crystal & symmetry & theory & volume [Å3/atom] & experiment \\
\hline
CoH (cobalt monohydride) & P6$_3$/mmc, hexagonal & DFT-r2SCAN & 6.2 & - \\
CaSc$_5$Mn$_3$ & P2$_1$/m, monoclinic & DFT-r2SCAN & 22.9 & - \\
GeSbTe & P$\bar{3}$m1, trigonal & vdW-DF3-opt2 & 29.1 & - \\
Cu$_2$As$_2$O$_7$ (copper(II) pyroarsenate) & Fdd2, orthorhombic & r²SCAN+U+rVV10 & 11.9 & Cu2As2O7 (C2/c): volume 12.40 Å³/atom (293 K, diffraction) \\